crystal	space group	case	method	remark	result	measured
BaZnVO4	No. 107	P = 2.5 GPa	DFT (LDA)	-	lattice parameter along the a axis 3.755 Å; lattice parameter c 13.01 Å; theoretical density 5.749 g/cm^3; average distance from each atom to its closest neighbor 1.997 Å; shortest Zn–neighbor distance in the first coordination shell 2.222 Å; longest Zn bond length in the first coordination shell 2.222 Å	-
CoAg2Cu	No. 25	P = 3 GPa	DFT (LDA)	-	electronic density of states near the Fermi level (within about 0.2 eV) 0.931 states/eV per atom; electron spin polarization in an energy window around EF -69.34 %; largest single-site spin moment (m_max) 1.641 μ_B	-
GeSSe	No. 5	ordered I212121 structure	DFT-PBEsol	-	lattice parameter along the a axis 8.053 Å; cell length b 9.310 Å; lattice parameter c 5.590 Å; theoretical density 4.042 g/cm^3; average distance from each atom to its closest neighbor 2.282 Å	GeSSe (α): density = 4 g/cm³
orthorhombic MgGeN2	Pna21	+3% biaxial strain in the (001) plane	vdW-DF-cx	-	electron effective mass m* 0.23 m0	-
MoSSe	No. 187	under biaxial strain of +1.6% in the (0001) plane	PBE+D3(BJ)	-	εzz (z normal to the (0001) plane) -0.574 %	-
Mn2RuCo	No. 47	-	DFT (LDA)	-	formation enthalpy 0.28 eV atom⁻¹	-
In2Te3	No. 9	-	DFT (LDA)	-	theoretical density 6.048 g/cm^3; average distance from each atom to its closest neighbor 2.752 Å; lattice parameter along the a axis 12.79 Å; cell length b 7.419 Å; lattice parameter c 8.233 Å; β (conventional cell) 120.6 degrees	In2Te3 (cubic, F-43m): density = 5.75 g/cm³ (298 K)
Y2O3	R-3c	on the lattice of In2O3	PET-MAD-S 1.6 (machine-learned potential)	without LO-TO splitting	maximum zone-center phonon frequency (no LO-TO splitting) 698 1/cm	unstrained Y2O3 (Ia-3): highest zone-centre phonon = 592 cm⁻¹ (powder, Raman)
ordered In0.5Ga0.5Se	-	ultrathin sheet	HSE06@PBE	doubtful	CBM depth below vacuum 4.20 eV	-
K4CuCrS4	I222	-	DFT (LDA)	-	electronic density of states near the Fermi level (within about 0.2 eV) 0.477 states/eV per atom; electron spin polarization in an energy window around EF 100 %; largest single-site spin moment (m_max) 2.951 μ_B	-
Ag3Zn3SnGe	No. 6	-	MACE-MPA-0 (machine-learned potential)	-	lowest optical-branch frequency at the BZ center (negative for an imaginary mode) 35.03 1/cm	-
NbSbF	No. 160	-	optB88-vdW	without LO-TO splitting	maximum zone-center phonon frequency (no LO-TO splitting) 409 1/cm	-
Hf2Hg	I4/mmm	-	DFT-PBEsol	-	calculated Eg 0.00 eV	-
CaHfPd4P4	No. 12	-	DFT-r2SCAN	-	volume per atom 16.8 Å³ per atom	-
ordered ScIn0.5Ga0.5S3	No. 8	under biaxial strain of +1% in the (001) plane	DFT-PBEsol	-	lattice parameter along the a axis 13.21 Å; cell length b 3.783 Å; lattice parameter c 8.996 Å; theoretical density 3.633 g/cm^3; average distance from each atom to its closest neighbor 2.397 Å; shortest In–neighbor distance in the first coordination shell 2.434 Å	-
In8P7As	R3	-2.4% uniaxial strain along [0001]	PET-MAD-S 1.6 (machine-learned potential)	-	volume per atom 23.7 Å³ per atom	-
h-ScN	No. 194	input structure: wurtzite (B4)	DFT-PBE	-	compression modulus 161 GPa	ScN (Fm-3m): bulk modulus = 221 GPa (powder, synchrotron XRD in a diamond anvil cell to 53.9 GPa)
RhPd2	No. 12	uniaxial [100] strain of -0.75%	DFT-PBE	-	lattice parameter along the a axis 14.17 Å; cell length b 2.784 Å; lattice parameter c 4.770 Å; theoretical density 11.78 g/cm^3; average distance from each atom to its closest neighbor 2.708 Å; shortest Rh–neighbor distance in the first coordination shell 2.665 Å	-
NbW2MoS8	No. 156	-	PBE+D3(BJ)	-	lattice parameter along the a axis 3.187 Å; lattice parameter c 24.04 Å; theoretical density 6.386 g/cm^3; average distance from each atom to its closest neighbor 2.419 Å; shortest S–neighbor distance in the first coordination shell 2.407 Å; longest S bond length in the first coordination shell 2.441 Å	-
CoNiO2	No. 10	under biaxial strain of +2.4% in the (001) plane	DFT (LDA)	-	lattice parameter along the a axis 3.072 Å; cell length b 2.832 Å; lattice parameter c 4.015 Å; theoretical density 7.114 g/cm^3; average distance from each atom to its closest neighbor 2.007 Å; shortest Co–neighbor distance in the first coordination shell 2.007 Å	-
Ga2AlN3	No. 156	P = 8 GPa	DFT-PBEsol	-	calculated Eg 2.58 eV	Ga2AlN3 (alloy, P63mc): band gap = 4.09 eV (film, photoluminescence peak)
NbWTi2O8	Immm	-	DFT-PBEsol	-	volume per atom 10.9 Å³ per atom	-
ordered Sn0.2Si0.8C	No. 44	-	GFN1-xTB (tight binding)	-	calculated Eg 1.81 eV	-
ScAg2	I4/mmm	-	DFT-r2SCAN	-	volume per atom 18.6 Å³ per atom	-